According to r²SCAN+rVV10, Ag3Se2Te (P2_1/m, no. 11) has a volume of 24.3 Å³/atom.
According to r²SCAN+rVV10, HfRb2S6Y2 (C2/m, no. 12) has a volume of 27.8 Å³/atom.
At the r²SCAN level, Hf4Ru5Ga (P4/mmm) shows a volume of 16.2 Å³/atom.
At the r²SCAN+U level, Y3Fe5O12 (Ia-3d) shows a volume of 11.9 Å³/atom. Experimentally, Y3Fe5O12 (Ia-3d) has a volume of 11.79 Å³/atom (diffraction).
According to r²SCAN+rVV10, C9H8N2O7 (Fdd2, no. 43) has a volume of 9.2 Å³/atom.
According to r²SCAN, BiNNiO (P4/nmm, no. 129) has a volume of 13.5 Å³/atom.
At the r²SCAN+rVV10 level, AmKSe4 (P4/nbm, no. 125) shows a volume of 27.1 Å³/atom.
At the r²SCAN level, GeNi8Sn2 (Immm, no. 71) shows a volume of 12.9 Å³/atom.
At the r²SCAN+rVV10 level, BrCs4FO (P2_1/m, no. 11) shows a volume of 35.0 Å³/atom.
According to r²SCAN+rVV10, Li2RbS4V (Ama2, no. 40) has a volume of 24.6 Å³/atom.
According to r²SCAN, Ba2Ge4Mn5 (C2/m, no. 12) has a volume of 22.6 Å³/atom.
At the r²SCAN+U level, F8Li2Rb3V (P-3m1, no. 164) shows a volume of 15.7 Å³/atom.